Computed values

rhodochrosite (MnCO3) (R-3c) was studied in PET-OMat, Reuss's bound at 300 K, on a structure that the potential relaxed and DFT didn't, where its bulk modulus equals 85 GPa. Experimentally, it has a bulk modulus of 108 GPa (compression equation of state).
Within r2SCAN0, inverse spinel NiFe2O4 (Imma, #74) is found to have a bulk modulus of 214 GPa. In the lab, NiFe2O4 (spinel, Fd-3m) shows a bulk modulus of 182.3 GPa.
Within r2SCAN+D4, beta-AgI is found to have a bulk modulus of 31 GPa. Experimentally, it has a bulk modulus of 24 GPa (295 K).
bismuthinite (Bi2S3) (Pnma, #62) was studied in rev-vdW-DF2, under hydrostatic pressure, where its bulk modulus equals 35 GPa. In experiments on it, the bulk modulus is 36.6 GPa (pressure-volume equation of state).
Within vdW-DF3-opt2, dolomite CaMg(CO3)2 (R-3) is found to have a bulk modulus of 97 GPa. Experimentally, it has a bulk modulus of 90.7 GPa (dolomite, powder, K0' = 4, high-pressure X-ray diffraction).
Within revPBE, Zn4Si2O7(OH)2·H2O (Imm2) is found to have a bulk modulus of 73 GPa. In the lab, it shows a bulk modulus of 74.2 GPa (hemimorphite, single crystal, 298 K, adiabatic, Hashin-Shtrikman average from single-crystal moduli, Brillouin spectroscopy).
cubic Mg2Si (Fm-3m, #225) was studied in SCAN, where its bulk modulus equals 60 GPa. In the lab, it shows a bulk modulus of 55 GPa.
Within optB86b-vdW, Be2C (Fm-3m) is found to have a bulk modulus of 203 GPa.
1T-SnS2 was studied in rev-vdW-DF2, under hydrostatic pressure, where its bulk modulus equals 25 GPa. When it is measured, the bulk modulus is 29 GPa (berndtite, single crystal, isothermal, linear P-V fit to 5 GPa, static compression).
osbornite (TiN) (on the r2SCAN structure) was studied in RPA, where its bulk modulus equals 284 GPa. When it is measured, the bulk modulus is 292 GPa.
Within r2SCAN meta-GGA, α-CuInSe2 is found to have a bulk modulus of 62 GPa. Experiment gives it a bulk modulus of 62 GPa (chalcopyrite).
Within B3LYP, monoclinic Cu2GeS3 is found to have a bulk modulus of 62 GPa.
eulytite (Bi4Si3O12) was studied in revPBE, where its bulk modulus equals 42 GPa.
rock salt LiI was studied in MS2, where its bulk modulus equals 22 GPa. Experiment gives it a bulk modulus of 18.83 GPa (298 K, adiabatic).
thenardite-type Cd2SiO4 was studied in rev-vdW-DF2, where its bulk modulus equals 120 GPa. In the lab, Cd2SiO4 (Fddd) shows a bulk modulus of 119.2 GPa (single crystal, 298 K, single-crystal X-ray diffraction in a diamond-anvil cell to 9.51 GPa).
Within DFT (PBE), O'3-NaNiO2 is found to have a bulk modulus of 108 GPa. In the lab, it shows a bulk modulus of 119.6 GPa (monoclinic Jahn-Teller distorted layered, 290 K, high-pressure neutron powder diffraction).
BaFeSi4O10 (P4/ncc) was studied in BEEF-vdW, where its bulk modulus equals 80 GPa. Measurements on BaFeSi4O10 (P4/ncc) find a bulk modulus of 62 GPa (gillespite I (tetragonal), single crystal, isothermal, static compression).
pyrite FeS2 was studied in PET-OMat, Reuss's bound at 300 K, on a structure that the potential relaxed and DFT didn't, where its bulk modulus equals 147 GPa. As measured, it has a bulk modulus of 147.4 GPa (pyrite, isotropic polycrystalline average).
rhombohedral Bi2MnTe4 (R-3m, #166) was studied in LAK, Reuss's bound, as under hydrostatic pressure, where its bulk modulus equals 24 GPa.
hcp Cd (P63/mmc, #194) was studied in HSE06, Reuss's bound, as under hydrostatic pressure, where its bulk modulus equals 45 GPa. In experiments on it, the bulk modulus is 49 GPa (hcp).
NaBH4 (P42/nmc) was studied in revPBE+D3, where its bulk modulus equals 22 GPa. As measured, it has a bulk modulus of 22.2 GPa (tetragonal).
quartz-type GaAsO4 was studied in LDA, Reuss's bound, as under hydrostatic pressure, where its bulk modulus equals 36 GPa.
tetragonal zircon BiVO4 (I41/amd) was studied in PET-OMAD, Reuss's bound at 300 K, on a structure that the potential relaxed and DFT didn't, where its bulk modulus equals 108 GPa. Measurements on BiVO4 (C2/c) find a bulk modulus of 150 GPa.
Within PBEsol, Reuss's bound at 300 K, on the crystal relaxed again in that, orthorhombic perovskite LaGaO3 is found to have a bulk modulus of 164 GPa. Experimentally, LaGaO3 (Pnma) has a bulk modulus of 172 GPa (isothermal equation of state from diffraction to 2.2 GPa).